With DFT-PBEsol, we obtain for Ni3Cu3Sn2 [R3m, #160] (pressure: 5 GPa) a ΔV/V0 of -2.834 %.
Calculations on thallium lead iodide (TlPbI3) [Pm-3m, #221] (pressure: 6 GPa) with rVV10 (remark: without LO-TO splitting) yield a highest Γ-point phonon frequency of 169 cm⁻¹.
Calculations on LiAlC2O6 [R-3] with DFT (LDA) yield a mean atomic volume of 8.3 Å^3/atom.
With vdW-DF-cx, we obtain for ordered Hf0.25Zr0.75O2 [Pmm2, #25] (remark: doubtful: it includes the strain energy of another functional's geometry) a ΔHf of -3.70 eV atom⁻¹.
Calculations on a sheet of CdCl2 with DFT-PBE yield an electron affinity χ of 4.18 eV.
Calculations on Ag3P [Pmm2] with rSCAN (remark: doubtful: it includes the strain energy of another functional's geometry) yield a ΔHf of 0.24 eV atom⁻¹.
Calculations on MgLaYO4 [I4mm] with DFT (LDA) yield an electron band mass of 0.52 m_0.
Calculations on HfWO4 [P4/mmm, #123] with DFT-PBEsol yield an electronic DOS in a window of about ±0.2 eV centered on the Fermi energy of 0.691 states/eV per atom.
Calculations on silicon diselenide (SiSe2) [I-42d, #122] (at the lattice parameters of SiS2) with DFT-PBEsol yield an electron band mass of 0.38 m_0.
With DFT-PBEsol, we obtain for ThGa2 [P6/mmm, #191] (under biaxial strain of -1.5% in the (0001) plane) an electronic DOS in a window of about ±0.2 eV centered on the Fermi energy of 0.256 states/eV per atom, an average Fermi velocity of 4.918 10⁵ m/s, an energy difference ΔE with respect to the unstrained lattice of 5.871 meV per atom and a direction-averaged in-plane stress σip (positive for tension) of -2.970 GPa.
Experimentally, unstrained GaAs (zincblende, F-43m) has a band gap of 1.42 eV (300 K, spectroscopic ellipsometry). Calculations on zincblende gallium(III) arsenide (under biaxial strain of +1.5% in the (110) plane) with DFT-PBE yield a computed electronic band gap of 0.00 eV.
With DFT-PBE, we obtain for Ga2Al2P3As [Cm] (+0.5% uniaxial strain along [001]) a lattice constant a of 14.60 Å, a b of 3.918 Å, a lattice constant c of 6.829 Å, a density of 3.474 g/cm^3, an average nearest-neighbour interatomic distance of 2.397 Å and a shortest bond length from Ga to its first coordination sphere of 2.398 Å.